Simulation summary

According to DFT-PBE, rhombohedral AlB3N2P2 (space group No. 160) (under 9 GPa pressure) has an electron effective mass of 0.40 m_0.
According to Stillinger-Weber (force field), ZnHgSeTe (space group Pmm2) (+4.5% biaxial strain in the (001) plane) has a strain-induced change in total energy of 20.65 meV atom⁻¹ and a mean in-plane normal stress in the tension-positive convention of 2.591 GPa.
According to MACE-MPA-0 (machine-learned potential), tetragonal PtSe (space group No. 131) has a formation energy of -0.3 eV/atom.
According to DFT (LDA), monoclinic WZr3Ge3Si5 (space group No. 3) has a DOS within ~0.4 eV of EF of 0.291 states/eV per atom.
At the DFT-PBE level, monoclinic Au3NaS2 (space group No. 12) shows a mass density of 7.541 g/cm3, a mean distance to the closest neighbouring atom of 2.444 Å, a cell parameter a of 17.59 Å, a unit-cell parameter b of 4.464 Å, a cell parameter along the c axis of 8.426 Å and an interaxial angle β in the conventional cell of 115.5 degrees.
According to DFT-r2SCAN, Sc2InN3 (space group P4/mmm) has a mean atomic volume of 12 Å³ per atom.
According to DFT-PBEsol, orthorhombic SnHfO4 (space group No. 65) (ε_biax = -1.5% in the (001) plane) has a strain-induced change in total energy of 6.501 meV atom⁻¹ and a mean in-plane normal stress in the tension-positive convention of -5.403 GPa.
According to DFT (LDA), CaMn2SbBi (space group P3m1) has a maximum atom-resolved spin moment of 3.266 μ_B.
According to DFT-PBE, tetragonal In2PAs (space group No. 115) (remark: doubtful: the k-mesh, or the interpolation on it, may be too coarse; without LO-TO splitting) has a top zone-centre optical mode of 277 1/cm.
At the DFT-r2SCAN level, hexagonal LiC12 (space group No. 191) shows a DOS within ~0.4 eV of EF of 0.121 states/eV per atom.
According to SevenNet-0 (machine-learned potential), trigonal Sn4VS9Se (space group No. 156) (remark: doubtful: it includes the strain energy of another functional's geometry) has a formation energy of -0.4 eV/atom.
According to r²SCAN+D3(BJ), hexagonal GaBNAs (space group No. 187) has a wavenumber of the lowest-lying optical phonon at the Brillouin zone centre (negative if imaginary) of 32.74 1/cm.
According to DFT-PBEsol, monoclinic MoWO6 (space group No. 4) (under uniaxial strain of -3% in the [010] direction) has a mean atomic volume of 14 Å³ per atom.
According to MACE-MPA-0 (machine-learned potential), Si2N2O (space group Cmc21) (+2.4% biaxial strain in the (010) plane) has a mean atomic volume of 13 Å³ per atom. When unstrained Si2N2O (Cmc21) is measured, the volume is 11.76 Å³/atom (diffraction).
At the DFT (LDA) level, hexagonal PtNa2 (space group No. 194) (ε_biax = +1.5% in the (10-10) plane) shows a strain-induced change in total energy of 1.500 meV atom⁻¹ and a mean in-plane normal stress in the tension-positive convention of 0.899 GPa.
According to DFT (LDA), hexagonal TiMo2WSe8 (space group No. 187) has a theoretical bandgap energy of 0.0 eV.